* Cr3Rh7 (C2/m): r2SCAN meta-GGA (remark: not the ground state) density of states N(E) averaged over approximately E_F ± 0.2 eV 0.952 states/eV per atom, spin polarization ratio near the Fermi energy 30.75 %, maximum local spin moment 2.955 μB
* Ir2Cr (Cm, #8): DFT-LDA density of states N(E) averaged over approximately E_F ± 0.2 eV 0.818 states/eV per atom
* LaY3As4 (Cmmm): HSE06 hybrid DFT density of states N(E) averaged over approximately E_F ± 0.2 eV 0.044 states/eV per atom
* Ru3Mo2 (P3m1, #156), at a pressure of 8 GPa: r2SCAN meta-GGA density of states N(E) averaged over approximately E_F ± 0.2 eV 0.855 states/eV per atom
* FeHfSr2O6 (Fm-3m, #225): rMS-RPBEl density of states N(E) averaged over approximately E_F ± 0.2 eV 0.398 states/eV per atom, spin polarization ratio near the Fermi energy -100 %, maximum local spin moment 1.655 μB
* Ge3Sn5 (Fmm2): vdW-DF3-opt1 density of states N(E) averaged over approximately E_F ± 0.2 eV 0.092 states/eV per atom
* Mo5TiGe2 (P-4m2, #115), at a pressure of 4 GPa: DFT (PBEsol) density of states N(E) averaged over approximately E_F ± 0.2 eV 0.454 states/eV per atom
* NbZrSi2 (P-6m2, #187), at a pressure of 5 GPa: OFR2 density of states N(E) averaged over approximately E_F ± 0.2 eV 0.469 states/eV per atom, average electron speed at the Fermi level 5.474 10⁵ m/s
* AlCu2Co2Ir (Imm2, #44): vdW-DF density of states N(E) averaged over approximately E_F ± 0.2 eV 1.015 states/eV per atom, spin polarization ratio near the Fermi energy -46.28 %, maximum local spin moment 1.357 μB
* Ge2S2SeTe (Cm), on the lattice of Sn2S2SeTe: rev-vdW-DF2 density of states N(E) averaged over approximately E_F ± 0.2 eV 0.141 states/eV per atom
* NbTi2S3Te3 (P3m1, #156): optB88-vdW (remark: doubtful) density of states N(E) averaged over approximately E_F ± 0.2 eV 0.625 states/eV per atom
* Zn2Pb3Te5 (R-3m, #166): DFT-LDA density of states N(E) averaged over approximately E_F ± 0.2 eV 0.079 states/eV per atom
* FeB (Cmcm): r2SCAN-L density of states N(E) averaged over approximately E_F ± 0.2 eV 0.729 states/eV per atom, average electron speed at the Fermi level 2.914 10⁵ m/s, spin polarization ratio near the Fermi energy -43.46 %, maximum local spin moment 1.463 μB; vs measured: FeB (Pnma): ordered moment = 1.1 μB (for Fe, 4 K, magnetisation)
* Sc2SiSe (R-3m): r2SCAN meta-GGA density of states N(E) averaged over approximately E_F ± 0.2 eV 0.186 states/eV per atom, average electron speed at the Fermi level 5.525 10⁵ m/s
* Al5NiRu4 (C2/m, #12), -1.5% [010] uniaxial strain: HSE06 hybrid DFT density of states N(E) averaged over approximately E_F ± 0.2 eV 0.234 states/eV per atom, strain energy 3.071 meV atom⁻¹, tension-positive uniaxial stress -5.076 GPa
* SnGe3Pb6 (R3m): r2SCAN meta-GGA density of states N(E) averaged over approximately E_F ± 0.2 eV 0.211 states/eV per atom
* Rh5Al3 (Cmmm), +2% biaxial strain in the (010) plane: DFT-LDA density of states N(E) averaged over approximately E_F ± 0.2 eV 0.717 states/eV per atom
* Ru8Si (I4/mmm, #139), +2.4% [110] uniaxial strain: DFT-LDA density of states N(E) averaged over approximately E_F ± 0.2 eV 0.958 states/eV per atom
* Zn2La3N3P2 (I4/mmm, #139): HISS density of states N(E) averaged over approximately E_F ± 0.2 eV 0.269 states/eV per atom
* Sn4CuPt3Sr2 (P-4m2, #115): r2SCAN meta-GGA density of states N(E) averaged over approximately E_F ± 0.2 eV 0.409 states/eV per atom
* CrNbF6 (P4/mmm), no spin: optB88-vdW density of states N(E) averaged over approximately E_F ± 0.2 eV 1.256 states/eV per atom, energy relative to the FM-initialized state 1635 meV per Cr atom
* W6MoTa (Cmmm, #65): HSE06 hybrid DFT (remark: doubtful) density of states N(E) averaged over approximately E_F ± 0.2 eV 0.355 states/eV per atom
* LaRuPbSi (P21/m), +2% uniaxial strain along [010], other dimensions held: HSE06 hybrid DFT density of states N(E) averaged over approximately E_F ± 0.2 eV 0.292 states/eV per atom, strain energy 4.523 meV atom⁻¹, tension-positive uniaxial stress 3.360 GPa
* NbTaZr (P3m1, #156): DFT-LDA density of states N(E) averaged over approximately E_F ± 0.2 eV 1.403 states/eV per atom, average electron speed at the Fermi level 2.880 10⁵ m/s
* RuSc6Te2 (P-62m, #189): SCAN density of states N(E) averaged over approximately E_F ± 0.2 eV 0.959 states/eV per atom
* In2NiIr2Ti3Mg (Amm2, #38): DFT (PBEsol) density of states N(E) averaged over approximately E_F ± 0.2 eV 0.529 states/eV per atom, Voigt–Reuss–Hill shear modulus 60.83 GPa, aggregate Young's modulus Y (VRH) 161.1 GPa, polycrystalline Poisson's ratio ν (Hill average) 0.324, v_L (polycrystal) 4.906 km/s, isotropic aggregate V_S 2.504 km/s
* γ-TiAl (P4/mmm), +1% uniaxial strain along [001]: SCAN+rVV10 density of states N(E) averaged over approximately E_F ± 0.2 eV 0.759 states/eV per atom, average electron speed at the Fermi level 4.177 10⁵ m/s, strain energy 0.822 meV atom⁻¹, tension-positive uniaxial stress 1.522 GPa
* Pt2Ta (Fd-3m, #227), constrained to the TaCo2 lattice: PBEsol+SOC density of states N(E) averaged over approximately E_F ± 0.2 eV 0.716 states/eV per atom
* tetragonal rutile vanadium dioxide, -3% [110] uniaxial strain: BEEF-vdW density of states N(E) averaged over approximately E_F ± 0.2 eV 0.542 states/eV per atom, spin polarization ratio near the Fermi energy 99.60 %, maximum local spin moment 1.088 μB
* Mn3CrHf2 (R-3m, #166), +1.2% isotropic strain within the (10-10) plane: r2SCAN meta-GGA (remark: doubtful) density of states N(E) averaged over approximately E_F ± 0.2 eV 0.517 states/eV per atom, spin polarization ratio near the Fermi energy 34.42 %, maximum local spin moment 2.240 μB
* Bi2SrS6 (P-31m, #162): DFT-LDA density of states N(E) averaged over approximately E_F ± 0.2 eV 0.412 states/eV per atom
* Ni3PtFe2Cr4 (P4mm, #99): r2SCAN meta-GGA (remark: doubtful: it relaxed to a cell whose proportions differ from the given one's by over 8%) density of states N(E) averaged over approximately E_F ± 0.2 eV 0.896 states/eV per atom, spin polarization ratio near the Fermi energy 40.11 %, maximum local spin moment 2.633 μB